α-Cd3P2 (P42/nmc): theory against experiment

Formation energy. Calculations give -0.136 eV/atom with PBE0, -0.033 eV/atom with vdW-DF3-opt2, -0.134 eV/atom with HSE06 hybrid DFT, 0.008 eV/atom with MS2, -0.118 eV/atom with BLYP, -0.062 eV/atom with HSE06+D3, 0.014 eV/atom with revTPSS, -0.15 eV/atom with r2SCAN meta-GGA, -0.082 eV/atom with DFT (PBE), -0.022 eV/atom with DFT-LDA, -0.069 eV/atom with MACE-MPA-0 (machine-learned potential), -0.036 eV/atom with optB86b-vdW, -0.14 eV/atom with r²SCAN+D4 and -0.038 eV/atom with DFT (PBEsol). Experiment gives -100.9 kJ/mol, or -0.20909 eV/atom (formation enthalpy, 298 K), -24 kcal/mol, or -0.208 eV/atom (formation enthalpy) and -27.4 kcal/mol, or -0.238 eV/atom (formation enthalpy, 298 K).

Young's modulus. Calculations give 64 GPa with r²SCAN+rVV10 and 64 GPa with r2SCAN meta-GGA. In the lab it is 81 GPa (polycrystal, ultrasonic wave velocities) and 60.5 GPa (polycrystal, ultrasonic wave velocities).

Lattice constant c. Calculations give 12.35 Å with PBE0, 12.32 Å with r²SCANh, 12.45 Å with DFT (PBE), 12.24 Å with PBE+D3, 12.52 Å with rVV10, 12.43 Å with optB88-vdW, 12.29 Å with SCAN, 12.09 Å with DFT-LDA, 12.13 Å with HSE06+D3, 12.58 Å with revPBE, 12.27 Å with MS2, 12.63 Å with RPBE, 12.36 Å with HSE06 hybrid DFT and 12.31 Å with r2SCAN meta-GGA. In the lab it is 12.267 Å (diffraction), 12.3 Å (Zn3P2 type), 12.28 Å (Zn3P2 type) and 12.31 Å (tetragonal).